Simulation summary

crystal; space group; system; measured; functional; remark; result
HgS; C2/c; temperature: 300; -; Boltzmann equation in r2SCAN+rVV10; -; "average κL at room temperature (BTE, r2SCAN) 1.44 W/(m·K); r2SCAN BTE phonon thermal conductivity κph in the direction of poorest heat conduction at room temperature 0.72 W/(m·K); max-to-min anisotropy ratio of the phonon thermal conductivity at room temperature from r²SCAN BTE calculations 3.69; mean relative phonon linewidth at room temperature (BTE, r2SCAN) 5.76 %; fractional contribution of intermode tunnelling to κph at room temperature from the phonon Boltzmann equation in r2SCAN 6.88 %"
Cu2ZnTiTe4; P-42m; temperature: 300; -; Boltzmann equation in r2SCAN; -; "average κL at room temperature (BTE, r2SCAN) 5.05 W/(m·K); r2SCAN BTE phonon thermal conductivity κph in the direction of poorest heat conduction at room temperature 5.02 W/(m·K); max-to-min anisotropy ratio of the phonon thermal conductivity at room temperature from r²SCAN BTE calculations 1.01; mean relative phonon linewidth at room temperature (BTE, r2SCAN) 0.99 %; fractional contribution of intermode tunnelling to κph at room temperature from the phonon Boltzmann equation in r2SCAN 0.86 %"
CaPdO3; Cmcm; temperature: 300; -; Boltzmann equation in r2SCAN; -; "average κL at room temperature (BTE, r2SCAN) 24.09 W/(m·K); r2SCAN BTE phonon thermal conductivity κph in the direction of poorest heat conduction at room temperature 12.76 W/(m·K); max-to-min anisotropy ratio of the phonon thermal conductivity at room temperature from r²SCAN BTE calculations 3.05; mean relative phonon linewidth at room temperature (BTE, r2SCAN) 0.68 %; fractional contribution of intermode tunnelling to κph at room temperature from the phonon Boltzmann equation in r2SCAN 0.87 %"
LiCu2TaS4; P-42m; temperature: 300; -; Boltzmann equation in r2SCAN; -; "average κL at room temperature (BTE, r2SCAN) 5.04 W/(m·K); lowest directional κL at room temperature (r2SCAN) 1.97 W/(m·K); κph anisotropy (most conductive over least conductive direction) at room temperature in r2SCAN 3.3; mean phonon Γ/ω (r2SCAN, 300 K) 3.4 %; fractional contribution of intermode tunnelling to κph at room temperature from the phonon Boltzmann equation in r2SCAN 2.27 %"
Cs2VSbO6; Pnma; temperature: 300; -; Boltzmann equation in r2SCAN; -; "average κL at room temperature (BTE, r2SCAN) 1.28 W/(m·K); r2SCAN BTE phonon thermal conductivity κph in the direction of poorest heat conduction at room temperature 0.45 W/(m·K); max-to-min anisotropy ratio of the phonon thermal conductivity at room temperature from r²SCAN BTE calculations 5.57; mean relative phonon linewidth at room temperature (BTE, r2SCAN) 3.36 %; fractional contribution of intermode tunnelling to κph at room temperature from the phonon Boltzmann equation in r2SCAN 16.93 %"
ZnPt3O7; R-3; temperature: 300; -; Boltzmann equation in r2SCAN; -; "average κL at room temperature (BTE, r2SCAN) 51.34 W/(m·K); lowest directional κL at room temperature (r2SCAN) 7.77 W/(m·K); κph anisotropy (most conductive over least conductive direction) at room temperature in r2SCAN 9.4; mean phonon Γ/ω (r2SCAN, 300 K) 0.5 %; fractional contribution of intermode tunnelling to κph at room temperature from the phonon Boltzmann equation in r2SCAN 0.76 %"
CuAu3Ga2Al2Te8; P-4; temperature: 300; -; Boltzmann equation in r2SCAN+rVV10; -; "average κL at room temperature (BTE, r2SCAN) 0.38 W/(m·K); r2SCAN BTE phonon thermal conductivity κph in the direction of poorest heat conduction at room temperature 0.33 W/(m·K); max-to-min anisotropy ratio of the phonon thermal conductivity at room temperature from r²SCAN BTE calculations 1.22; mean relative phonon linewidth at room temperature (BTE, r2SCAN) 7.21 %"
K4GeTe4; P-43n; temperature: 300; -; Boltzmann equation in r2SCAN+rVV10; -; "average κL at room temperature (BTE, r2SCAN) 0.53 W/(m·K); r2SCAN BTE phonon thermal conductivity κph in the direction of poorest heat conduction at room temperature 0.53 W/(m·K); max-to-min anisotropy ratio of the phonon thermal conductivity at room temperature from r²SCAN BTE calculations 1.00; mean relative phonon linewidth at room temperature (dispersion-corrected r2SCAN) 4.7 %; proportion of κ_lat due to interband phonon tunnelling at room temperature (r2SCAN with vdW interactions) 33 %"
TlMoBr4; P21/c; temperature: 300; -; Boltzmann equation in r2SCAN; without scattering by spins; "average κL at room temperature (BTE, r2SCAN) 0.19 W/(m·K); r2SCAN BTE phonon thermal conductivity κph in the direction of poorest heat conduction at room temperature 0.13 W/(m·K); max-to-min anisotropy ratio of the phonon thermal conductivity at room temperature from r²SCAN BTE calculations 2.19"
ScSbO4; I41md; temperature: 300; -; Boltzmann equation in r2SCAN; -; "average κL at room temperature (BTE, r2SCAN) 19.63 W/(m·K); r2SCAN BTE phonon thermal conductivity κph in the direction of poorest heat conduction at room temperature 18.40 W/(m·K); max-to-min anisotropy ratio of the phonon thermal conductivity at room temperature from r²SCAN BTE calculations 1.20; mean relative phonon linewidth at room temperature (BTE, r2SCAN) 1.09 %; fractional contribution of intermode tunnelling to κph at room temperature from the phonon Boltzmann equation in r2SCAN 2.04 %"
RhSnSbO6; P42nm; temperature: 300; -; Boltzmann equation in r2SCAN; -; "average κL at room temperature (BTE, r2SCAN) 34.45 W/(m·K); lowest directional κL at room temperature (r2SCAN) 29.9 W/(m·K); max-to-min anisotropy ratio of the phonon thermal conductivity at room temperature from r²SCAN BTE calculations 1.46; mean relative phonon linewidth at room temperature (BTE, r2SCAN) 0.55 %; fractional contribution of intermode tunnelling to κph at room temperature from the phonon Boltzmann equation in r2SCAN 1.02 %"
4H-SiC; P63mc; temperature: 300; thermal conductivity 4.9 W/(cm K) (4H, 300 K); Boltzmann equation in r2SCAN; -; "average κL at room temperature (BTE, r2SCAN) 395.11 W/(m·K); lowest directional κL at room temperature (r2SCAN) 334.2 W/(m·K); max-to-min anisotropy ratio of the phonon thermal conductivity at room temperature from r²SCAN BTE calculations 1.27; mean relative phonon linewidth at room temperature (BTE, r2SCAN) 0.13 %; fractional contribution of intermode tunnelling to κph at room temperature from the phonon Boltzmann equation in r2SCAN 0.08 %"
CsCu2NbTe4; C2; temperature: 300; -; Boltzmann equation in r2SCAN+rVV10; -; "average κL at room temperature (BTE, r2SCAN) 0.64 W/(m·K); r2SCAN BTE phonon thermal conductivity κph in the direction of poorest heat conduction at room temperature 0.32 W/(m·K); max-to-min anisotropy ratio of the phonon thermal conductivity at room temperature from r²SCAN BTE calculations 3.12; mean relative phonon linewidth at room temperature (BTE, r2SCAN) 2.00 %; fractional contribution of intermode tunnelling to κph at room temperature from the phonon Boltzmann equation in r2SCAN 10.44 %"
Y2O3; R-3c; temperature: 300; Y2O3 (cubic, Ia-3): thermal conductivity 14 W/(m K) (polycrystal, 300 K); Boltzmann equation in r2SCAN; -; "average κL at room temperature (BTE, r2SCAN) 13.36 W/(m·K); lowest directional κL at room temperature (r2SCAN) 12.6 W/(m·K); max-to-min anisotropy ratio of the phonon thermal conductivity at room temperature from r²SCAN BTE calculations 1.09; mean relative phonon linewidth at room temperature (BTE, r2SCAN) 1.60 %; fractional contribution of intermode tunnelling to κph at room temperature from the phonon Boltzmann equation in r2SCAN 2.00 %"
Cd3Zn13O16; Pmm2; temperature: 300; -; Boltzmann equation in r2SCAN; -; "average κL at room temperature (BTE, r2SCAN) 8.73 W/(m·K); r2SCAN BTE phonon thermal conductivity κph in the direction of poorest heat conduction at room temperature 4.49 W/(m·K); max-to-min anisotropy ratio of the phonon thermal conductivity at room temperature from r²SCAN BTE calculations 2.83; mean relative phonon linewidth at room temperature (BTE, r2SCAN) 1.12 %; fractional contribution of intermode tunnelling to κph at room temperature from the phonon Boltzmann equation in r2SCAN 6.39 %"
Zn2PI; Pna21; temperature: 300; -; Boltzmann equation in r2SCAN+rVV10; -; "average κL at room temperature (BTE, r2SCAN) 1.05 W/(m·K); r2SCAN BTE phonon thermal conductivity κph in the direction of poorest heat conduction at room temperature 1.00 W/(m·K); max-to-min anisotropy ratio of the phonon thermal conductivity at room temperature from r²SCAN BTE calculations 1.14; mean relative phonon linewidth at room temperature (dispersion-corrected r2SCAN) 3.9 %; proportion of κ_lat due to interband phonon tunnelling at room temperature (r2SCAN with vdW interactions) 20 %"
LaGaTeO6; P312; temperature: 300; -; Boltzmann equation in r2SCAN; -; "average κL at room temperature (BTE, r2SCAN) 7.19 W/(m·K); lowest directional κL at room temperature (r2SCAN) 6.50 W/(m·K); max-to-min anisotropy ratio of the phonon thermal conductivity at room temperature from r²SCAN BTE calculations 1.16; mean relative phonon linewidth at room temperature (BTE, r2SCAN) 1.49 %; fractional contribution of intermode tunnelling to κph at room temperature from the phonon Boltzmann equation in r2SCAN 3.11 %"
Te8S; C2; temperature: 300; -; Boltzmann equation in r2SCAN+rVV10; -; "average κL at room temperature (BTE, r2SCAN) 1.02 W/(m·K); r2SCAN BTE phonon thermal conductivity κph in the direction of poorest heat conduction at room temperature 0.68 W/(m·K); max-to-min anisotropy ratio of the phonon thermal conductivity at room temperature from r²SCAN BTE calculations 2.23; mean relative phonon linewidth at room temperature (BTE, r2SCAN) 2.48 %; fractional contribution of intermode tunnelling to κph at room temperature from the phonon Boltzmann equation in r2SCAN 8.02 %"
thortveitite (Sc2Si2O7); C2/m; temperature: 300; thermal conductivity 9.3 W/(m K) (polycrystal, 295 K, steady-state thermoreflectance); Boltzmann equation in r2SCAN; -; "average κL at room temperature (BTE, r2SCAN) 10.00 W/(m·K); lowest directional κL at room temperature (r2SCAN) 9.10 W/(m·K); max-to-min anisotropy ratio of the phonon thermal conductivity at room temperature from r²SCAN BTE calculations 1.20; mean relative phonon linewidth at room temperature (BTE, r2SCAN) 1.76 %; fractional contribution of intermode tunnelling to κph at room temperature from the phonon Boltzmann equation in r2SCAN 4.12 %"
Be3TeSe2; Cmc21; temperature: 300; -; Boltzmann equation in r2SCAN+rVV10; -; "average κL at room temperature (BTE, r2SCAN) 40.20 W/(m·K); minimum over directions of the lattice thermal conductivity (LTC) at room temperature using r²SCAN with a dispersion correction 36.7 W/(m·K); max-to-min anisotropy ratio of the phonon thermal conductivity at room temperature from r²SCAN BTE calculations 1.21; mean relative phonon linewidth at room temperature (BTE, r2SCAN) 0.25 %; fractional contribution of intermode tunnelling to κph at room temperature from the phonon Boltzmann equation in r2SCAN 0.27 %"
ScRh3O6; R3; temperature: 300, grain: 20; -; Boltzmann equation in r2SCAN; -; "average κL at room temperature (BTE, r2SCAN) 28.58 W/(m·K); r2SCAN BTE phonon thermal conductivity κph in the direction of poorest heat conduction at room temperature 27.87 W/(m·K); max-to-min anisotropy ratio of the phonon thermal conductivity at room temperature from r²SCAN BTE calculations 1.08; mean relative phonon linewidth at room temperature (BTE, r2SCAN) 0.70 %; fractional contribution of intermode tunnelling to κph at room temperature from the phonon Boltzmann equation in r2SCAN 0.55 %; average lattice thermal conductivity at room temperature for a grain size of 20 nm (r2SCAN) 6.3 W/(m·K)"
CuAsTe; C2/c; temperature: 300; -; Boltzmann equation in r2SCAN+rVV10; -; "average κL at room temperature (BTE, r2SCAN) 0.93 W/(m·K); r2SCAN BTE phonon thermal conductivity κph in the direction of poorest heat conduction at room temperature 0.49 W/(m·K); max-to-min anisotropy ratio of the phonon thermal conductivity at room temperature from r²SCAN BTE calculations 2.65; mean relative phonon linewidth at room temperature (BTE, r2SCAN) 3.88 %; fractional contribution of intermode tunnelling to κph at room temperature from the phonon Boltzmann equation in r2SCAN 15.37 %"
PdBr2; Pnnm; temperature: 300; -; Boltzmann equation in r2SCAN+rVV10; relaxed again to a volume 8% smaller than its try's; "average κL at room temperature (BTE, r2SCAN) 1.71 W/(m·K); r2SCAN BTE phonon thermal conductivity κph in the direction of poorest heat conduction at room temperature 0.42 W/(m·K); max-to-min anisotropy ratio of the phonon thermal conductivity at room temperature from r²SCAN BTE calculations 10.16; mean relative phonon linewidth at room temperature (BTE, r2SCAN) 4.12 %; fractional contribution of intermode tunnelling to κph at room temperature from the phonon Boltzmann equation in r2SCAN 6.67 %"
MgSi10C10; R3m; temperature: 300; -; Boltzmann equation in r2SCAN; -; "average κL at room temperature (BTE, r2SCAN) 104.77 W/(m·K); lowest directional κL at room temperature (r2SCAN) 44.13 W/(m·K); κph anisotropy (most conductive over least conductive direction) at room temperature in r2SCAN 3.1; mean phonon Γ/ω (r2SCAN, 300 K) 0.2 %; fractional contribution of intermode tunnelling to κph at room temperature from the phonon Boltzmann equation in r2SCAN 0.22 %"